Computed values

LiAg2Cl3 (P-3m1) by HSE06 → calculated band gap 3.3 eV
Cs2NaOsO6 (P1) by HSE06 → calculated band gap 2.8 eV
Sn2PbHg3NaK5 (C2/m) by r2SCAN+rVV10 (remark: without spin-orbit coupling) → calculated band gap 0.0 eV
PdFe4Mn3 (Fmmm) by r2SCAN → calculated band gap 0.0 eV
MgAlNbWN4 (P3m1) by HSE06 (remark: without spin-orbit coupling) → calculated band gap 0.0 eV
CrFeBa2O5 (P-6m2) by r2SCAN+U → calculated band gap 1.7 eV
CdI2-type silicon disulfide by r2SCAN+rVV10 → calculated band gap 1.7 eV
Li8AsCl5 (P-6m2) by HSE06 → calculated band gap 2.6 eV
YSbSe4 (Cm) by r2SCAN+rVV10 → calculated band gap 1.1 eV
Mg2InSbN4 (Pmn21) by r2SCANh → calculated band gap 2.2 eV
RuBi2O5 (P1) by r2SCAN+rVV10 → calculated band gap 0.1 eV
TiSr2SiO6 (P2_1/m), nonmagnetic calculation by r2SCAN → calculated band gap 2.8 eV
Sc2Zn2O5 (C2/c) by r2SCAN → calculated band gap 3.5 eV
OsNaO3 (Pnma) by HSE06 → calculated band gap 1.7 eV [experimental value: band gap 0.1 eV (extrapolated to 0 K, by optical conductivity)]
NiIrCl5 (P-3) by r2SCAN+U+rVV10 → calculated band gap 1.9 eV
Ba11Fe6O8(AsO4)8 (C2) by r2SCAN → calculated band gap 1.7 eV